{"formula": "AgGaOS", "sg": "Pmm2, no. 25", "case": "(010) plane strained biaxially by -3.6%, remaining dimensions unchanged", "xc": "r2SCAN+D3(BJ)", "electronic density of states near the Fermi level (within about 0.2 eV) [states/eV per atom]": 0.067}
{"formula": "PtNi5", "sg": "Cmmm, no. 65", "case": "-1% [001] uniaxial strain", "xc": "PBE", "electronic density of states near the Fermi level (within about 0.2 eV) [states/eV per atom]": 1.638, "degree of spin polarisation around E_F [%]": -75.25, "largest local magnetic moment (spin contribution) [μ_B]": 0.685, "E(ε) − E(0) [meV atom⁻¹]": 0.641, "applied uniaxial stress (σ > 0 for tension) [GPa]": -1.541}
{"formula": "bcc Fe", "xc": "PBEsol", "electronic density of states near the Fermi level (within about 0.2 eV) [states/eV per atom]": 0.950, "average Fermi velocity [10⁵ m/s]": 4.166, "degree of spin polarisation around E_F [%]": 44.73, "largest local magnetic moment (spin contribution) [μ_B]": 2.086, "expt.": "ordered moment 2.2 μB (for Fe, neutron scattering)"}
{"formula": "ZnNSe3", "sg": "C2/m, no. 12", "case": "at a pressure of 4.5 GPa", "xc": "PBE+D3(BJ)", "electronic density of states near the Fermi level (within about 0.2 eV) [states/eV per atom]": 0.246}
{"formula": "MoNbN2", "sg": "P-6m2, no. 187", "case": "-1.6% [0001] uniaxial strain", "xc": "PBE", "electronic density of states near the Fermi level (within about 0.2 eV) [states/eV per atom]": 0.446, "average Fermi velocity [10⁵ m/s]": 4.045, "E(ε) − E(0) [meV atom⁻¹]": 4.555, "applied uniaxial stress (σ > 0 for tension) [GPa]": -8.593}
{"formula": "MgLaHg2", "sg": "Fm-3m, no. 225", "case": "+2% [110] uniaxial strain", "xc": "PBE", "electronic density of states near the Fermi level (within about 0.2 eV) [states/eV per atom]": 0.499, "average Fermi velocity [10⁵ m/s]": 7.111, "E(ε) − E(0) [meV atom⁻¹]": 1.603, "applied uniaxial stress (σ > 0 for tension) [GPa]": 1.040}
{"formula": "Hf9Nb", "sg": "P-6m2, no. 187", "case": "at a pressure of 10 GPa", "xc": "revTPSS", "electronic density of states near the Fermi level (within about 0.2 eV) [states/eV per atom]": 0.956}
{"formula": "Ti4C3N", "sg": "R-3m, no. 166", "case": "(0001)-plane biaxial strain: +2.4%", "xc": "PBE", "electronic density of states near the Fermi level (within about 0.2 eV) [states/eV per atom]": 0.199}
{"formula": "PdPtGeSi", "sg": "Pm, no. 6", "xc": "r2SCAN", "electronic density of states near the Fermi level (within about 0.2 eV) [states/eV per atom]": 0.259}
{"formula": "Sn2GeSi", "sg": "C2/m, no. 12", "xc": "LAK", "remark": "doubtful", "electronic density of states near the Fermi level (within about 0.2 eV) [states/eV per atom]": 0.028}
{"formula": "Al5AsSb4", "sg": "P4/mmm, no. 123", "xc": "PBE", "remark": "doubtful", "electronic density of states near the Fermi level (within about 0.2 eV) [states/eV per atom]": 0.456}
{"formula": "TiWCo6", "sg": "P4/mmm, no. 123", "xc": "PBEsol", "electronic density of states near the Fermi level (within about 0.2 eV) [states/eV per atom]": 0.989}
{"formula": "Fe4Co3Ni", "sg": "P4/mmm, no. 123", "xc": "revPBE", "electronic density of states near the Fermi level (within about 0.2 eV) [states/eV per atom]": 0.981, "degree of spin polarisation around E_F [%]": -68.60, "largest local magnetic moment (spin contribution) [μ_B]": 2.811}
{"formula": "PdNiSi", "sg": "F-43m, no. 216", "xc": "PBE", "electronic density of states near the Fermi level (within about 0.2 eV) [states/eV per atom]": 0.592, "average Fermi velocity [10⁵ m/s]": 6.823}
{"formula": "GaBNP", "sg": "Cm, no. 8", "case": "lattice parameters set to AlBNP values", "xc": "TPSS", "electronic density of states near the Fermi level (within about 0.2 eV) [states/eV per atom]": 0.133}
{"formula": "Na3Hg", "sg": "Fm-3m, no. 225", "case": "at a pressure of 6 GPa", "xc": "PBEsol", "electronic density of states near the Fermi level (within about 0.2 eV) [states/eV per atom]": 0.382, "average Fermi velocity [10⁵ m/s]": 8.370}
{"formula": "KIn2CP", "sg": "P4mm", "case": "-0.75% biaxial strain in the (110) plane", "xc": "r2SCAN", "remark": "doubtful", "electronic density of states near the Fermi level (within about 0.2 eV) [states/eV per atom]": 0.103}
{"formula": "CrMoCN", "sg": "R3m, no. 160", "xc": "AM05", "electronic density of states near the Fermi level (within about 0.2 eV) [states/eV per atom]": 0.407, "average Fermi velocity [10⁵ m/s]": 3.473, "degree of spin polarisation around E_F [%]": -10.72, "largest local magnetic moment (spin contribution) [μ_B]": 1.420}
{"formula": "Li2TiMoO6", "sg": "P4/mmm, no. 123", "case": "at a pressure of 20 GPa", "xc": "PBE", "remark": "doubtful", "electronic density of states near the Fermi level (within about 0.2 eV) [states/eV per atom]": 0.064}
{"formula": "CoRuAl2", "sg": "P4/mmm, no. 123", "case": "[001] axis strained by +3%, remaining dimensions unchanged", "xc": "PBEsol", "electronic density of states near the Fermi level (within about 0.2 eV) [states/eV per atom]": 0.555, "average Fermi velocity [10⁵ m/s]": 3.951, "E(ε) − E(0) [meV atom⁻¹]": 11.08, "applied uniaxial stress (σ > 0 for tension) [GPa]": 9.148}
{"formula": "ZrTi4N5", "sg": "Immm, no. 71", "case": "at a pressure of 1.5 GPa", "xc": "PBE", "electronic density of states near the Fermi level (within about 0.2 eV) [states/eV per atom]": 0.398}
{"formula": "MnFeCo2Ni4", "sg": "Pmm2", "case": "+1% biaxial strain in the (010) plane", "xc": "rSCAN", "electronic density of states near the Fermi level (within about 0.2 eV) [states/eV per atom]": 0.674, "degree of spin polarisation around E_F [%]": -56.86, "largest local magnetic moment (spin contribution) [μ_B]": 3.620}
{"formula": "MnGa", "sg": "P4/mmm, no. 123", "case": "lattice parameters set to TiGa values", "xc": "LDA", "electronic density of states near the Fermi level (within about 0.2 eV) [states/eV per atom]": 0.586, "average Fermi velocity [10⁵ m/s]": 4.442, "degree of spin polarisation around E_F [%]": -31.73, "largest local magnetic moment (spin contribution) [μ_B]": 2.599}
{"formula": "Pt3Fe", "sg": "Cmmm, no. 65", "case": "(001)-plane biaxial strain: +4.5%", "xc": "LDA (VWN)", "electronic density of states near the Fermi level (within about 0.2 eV) [states/eV per atom]": 1.098, "degree of spin polarisation around E_F [%]": -36.24, "largest local magnetic moment (spin contribution) [μ_B]": 3.142, "expt.": "unstrained Pt3Fe (Pm-3m): ordered moment 3.3 μB (for Fe)"}
{"formula": "Pb2CuMgO4", "sg": "P4/mmm, no. 123", "xc": "rev-vdW-DF2", "electronic density of states near the Fermi level (within about 0.2 eV) [states/eV per atom]": 0.129}
{"formula": "Nb6AlIn", "sg": "Pm-3", "xc": "PBE", "electronic density of states near the Fermi level (within about 0.2 eV) [states/eV per atom]": 1.413}
{"formula": "Fe5Ni", "sg": "Cmmm, no. 65", "case": "at a pressure of 7.5 GPa", "xc": "LDA (VWN)", "electronic density of states near the Fermi level (within about 0.2 eV) [states/eV per atom]": 1.302, "degree of spin polarisation around E_F [%]": -16.98, "largest local magnetic moment (spin contribution) [μ_B]": 2.373}
{"formula": "NbMo3", "sg": "Pm-3m, no. 221", "xc": "PBE", "electronic density of states near the Fermi level (within about 0.2 eV) [states/eV per atom]": 1.586, "average Fermi velocity [10⁵ m/s]": 3.578}
{"formula": "NiCuAl2", "sg": "P4/mmm", "xc": "r2SCAN", "electronic density of states near the Fermi level (within about 0.2 eV) [states/eV per atom]": 0.229, "average Fermi velocity [10⁵ m/s]": 9.268}
{"formula": "Mo2FeB2", "sg": "P4/mbm, no. 127", "case": "+2% [100] uniaxial strain", "xc": "SCAN", "electronic density of states near the Fermi level (within about 0.2 eV) [states/eV per atom]": 0.462, "degree of spin polarisation around E_F [%]": 3.01, "largest local magnetic moment (spin contribution) [μ_B]": 2.085}
{"formula": "MgY4ScRh2", "sg": "R-3m, no. 166", "xc": "PBE", "electronic density of states near the Fermi level (within about 0.2 eV) [states/eV per atom]": 0.908}
{"formula": "VPtSe2Te2", "sg": "P2/m, no. 10", "xc": "PBE", "electronic density of states near the Fermi level (within about 0.2 eV) [states/eV per atom]": 0.459, "degree of spin polarisation around E_F [%]": 50.65, "largest local magnetic moment (spin contribution) [μ_B]": 1.388}